Computed values

strontium magnesium molybdate (P1̄); HISS; calculated widest gap near the Fermi level: 4.208 eV; calculated gap between filled and empty levels: 4.208 eV; vs experimental value: optical gap = 2.7 eV (at room temperature, from the onset of optical absorption)
Cs₂PdI₂Cl₄ (I4/mmm), (100)-oriented surface, thickness t = 12.1 Å; HSE06; mean distance to the nearest neighbour: 2.702 Å; distance between the film's outermost nuclei: 11.25 Å; shortest distance between two atoms: 2.304 Å
TiRuAgAl (I-4m2), neutral Ru-on-Ag antisite, 36-atom cell; r2SCAN; density of states within about 0.4 eV of the Fermi level: 0.507 states/eV per atom
CoNb3S6 (P6322); GFN1-xTB (tight binding); density of states within about 0.4 eV of the Fermi level: 0.998 states/eV per atom
RbNaAgSb (P2₁/m), neutral silver-on-antimony antisite defect, supercell size: 32 atoms; r2SCAN (remark: doubtful); net spin moment of the cell: 0.222 μB; largest spin moment on one atom: 0.008 μB
HgGa₂S₂Se₂ (C2), neutral lithium at an interstitial site, 35-atom simulation cell, with respect to the elemental phases; HSE06 (remark: doubtful: it includes the strain energy of another functional's geometry); formation energy: -0.71 eV
YRu₄Sn₆ (I4̄2m), bismuth atom occupying a tin lattice site (site 1 of 2), sublattice concentration 1/18; r2SCAN; substitution energy: 0.32 eV
hafnium triselenide (P2₁/m), 2D slab, layer count 1; LDA; electron affinity: 5.04 eV
La₂PtN₂ (I4/mmm), (001)-oriented surface, thickness t = 12.6 Å; vdW-DF-cx; work function: 2.54 eV
V₃W₂Al (P4/mmm), (101)-oriented surface, thickness t = 11.7 Å; r2SCAN; work function: 3.74 eV
MgP2H10O10 (P-1), Te substituting for P, 1 in 4; PET-OMat-S+D3(BJ) (machine-learned potential); substitution energy: 5.04 eV
MgCd₃S₃Te (Cm), antimony atom occupying a tellurium lattice site (next to 3 Cd and 1 Mg), sublattice concentration 1/4; r2SCAN (remark: doubtful); calculated widest gap near the Fermi level: 0.329 eV
In₂CrTeO₈ (Cmmm); r2SCAN; lattice constant a: 6.569 Å; lattice constant b: 6.861 Å; lattice constant c: 6.245 Å
WCo (R-3m), (11-20) surface, 4.0 Å film; r2SCAN; mean distance to the nearest neighbour: 2.381 Å; distance between the film's outermost nuclei: 2.352 Å; shortest distance between two atoms: 2.213 Å
Sr3Ca3As4P2 (P-62m), neutral Sr vacancy, 36-atom cell, from the pure elements; HSE06 (remark: doubtful: it includes the strain energy of another functional's geometry); formation energy: 4.67 eV
Y₅SnSe₄ (I4/m), (100)-oriented surface, thickness t = 4.6 Å; HISS (remark: doubtful); work function: 2.82 eV